DFT results

With r2SCAN, we obtain for BiMgO₃ (R3) a shear modulus G of 59 GPa and a modulus of elasticity in tension of 152 GPa.
With r2SCAN, we obtain for Fe₅Ni₆Ga (Immm) a shear modulus G of 80 GPa and a modulus of elasticity in tension of 209 GPa.
Calculations on MnGa2 (P4/mmm) with r2SCAN+rVV10 yield a shear modulus G of 66 GPa and a modulus of elasticity in tension of 159 GPa.
With r2SCAN, we obtain for ZnAl2GeN4 (I-42m) a shear modulus G of 117 GPa and a modulus of elasticity in tension of 294 GPa.
With r2SCAN+rVV10, we obtain for Tl₂Hg₅Te₈ (I4̄m2) a shear modulus G of 12 GPa and a modulus of elasticity in tension of 32 GPa.
Calculations on SrTiN₂ (P4/nmm) with r2SCAN yield a shear modulus G of 56 GPa and a modulus of elasticity in tension of 148 GPa.
Calculations on Nb₃B₃C (Cmcm) with r2SCAN yield a shear modulus G of 201 GPa and a modulus of elasticity in tension of 490 GPa.
Calculations on Li₃Cu₃Al₂ (R3m) with r2SCAN yield a shear modulus G of 41 GPa and a modulus of elasticity in tension of 103 GPa.
With r2SCAN, we obtain for ordered Hf₀.₂₅Zr₀.₇₅N (Pm3̄m) a shear modulus G of 161 GPa and a modulus of elasticity in tension of 403 GPa.
With r2SCAN, we obtain for TcRu₃ (P6₃/mmc) a shear modulus G of 206 GPa and a modulus of elasticity in tension of 514 GPa.
Calculations on Cs₄TlBi₃ (P2₁/c) with r2SCAN+rVV10 yield a shear modulus G of 6 GPa and a modulus of elasticity in tension of 16 GPa.
With r2SCAN+rVV10, we obtain for Rh₇Te₁₀ (P1̄) a shear modulus G of 39 GPa and a modulus of elasticity in tension of 102 GPa.
Calculations on BaPt6B4 (P-3m1) with r2SCAN yield a shear modulus G of 40 GPa and a modulus of elasticity in tension of 113 GPa.
With r2SCAN+D4, we obtain for CuTa₂S₄ (Pnma) a shear modulus G of 52 GPa and a modulus of elasticity in tension of 133 GPa.
With r2SCAN+rVV10, we obtain for Cu₈Mg₁₆PdIn₇Se₃₂ (P1) a shear modulus G of 17 GPa and a modulus of elasticity in tension of 45 GPa.
Calculations on ZrRhP (Pnma) with r2SCAN+rVV10 yield a shear modulus G of 112 GPa and a modulus of elasticity in tension of 287 GPa.
Calculations on LiAg3 (I4/mmm) with r2SCAN yield a shear modulus G of 25 GPa and a modulus of elasticity in tension of 67 GPa.
With r2SCAN, we obtain for ordered YSe₀.₂₅S₀.₇₅ (P6₃/mmc) a shear modulus G of 48 GPa and a modulus of elasticity in tension of 124 GPa.
With r2SCAN+rVV10, we obtain for beta-Ca₂SiO₄ (P2₁/c) a shear modulus G of 59 GPa and a modulus of elasticity in tension of 151 GPa. Experimentally, Ca2SiO4 (phase not stated) has a Young's modulus of 140 GPa.
With r2SCAN+rVV10, we obtain for TlTaWO₆ (Ima2) a shear modulus G of 58 GPa and a modulus of elasticity in tension of 147 GPa.
Calculations on Zr₄Re₃ (P6/mmm) with r2SCAN yield a shear modulus G of 57 GPa and a modulus of elasticity in tension of 155 GPa.
With r2SCAN, we obtain for MgTi₃Co₄ (R3̄m) a shear modulus G of 91 GPa and a modulus of elasticity in tension of 226 GPa.
With r2SCAN+rVV10, we obtain for HoBiSe3 (R3m) a shear modulus G of 21 GPa and a modulus of elasticity in tension of 52 GPa.
With r2SCAN, we obtain for Zr₃TiSn₄O₁₂ (Pm) a shear modulus G of 45 GPa and a modulus of elasticity in tension of 120 GPa.
With r2SCAN+rVV10, we obtain for AgAlSiSe₄ (I4̄) a shear modulus G of 20 GPa and a modulus of elasticity in tension of 52 GPa.
Calculations on Sm2O3 (Immm) with r2SCAN+rVV10 yield a shear modulus G of 40 GPa and a modulus of elasticity in tension of 108 GPa. Experimentally, Sm2O3 (C2/m) has a shear modulus of 54.8 GPa (polycrystal, room-temperature moduli extrapolated linearly to zero porosity). Experimentally, Sm2O3 (phase not stated) has a Young's modulus of 183 GPa (293 K).
Calculations on Zn₂TeO₅ (C2/c) with r2SCAN yield a shear modulus G of 46 GPa and a modulus of elasticity in tension of 125 GPa.
Calculations on ordered Mg₀.₂Cd₀.₈Te (I4̄m2) with r2SCAN yield a shear modulus G of 14 GPa and a modulus of elasticity in tension of 37 GPa.
With r2SCAN, we obtain for Sr3Au4Ga4 (Immm) a shear modulus G of 21 GPa and a modulus of elasticity in tension of 56 GPa.
Calculations on SrCu₂GeS₄ (P3₂21) with r2SCAN+rVV10 yield a shear modulus G of 34 GPa and a modulus of elasticity in tension of 87 GPa.
With r2SCAN, we obtain for Co₄Pd₃ (I4/mmm) a shear modulus G of 84 GPa and a modulus of elasticity in tension of 219 GPa.
With r2SCAN, we obtain for Ru₅In₂Ga₉ (I4/mmm) a shear modulus G of 49 GPa and a modulus of elasticity in tension of 130 GPa.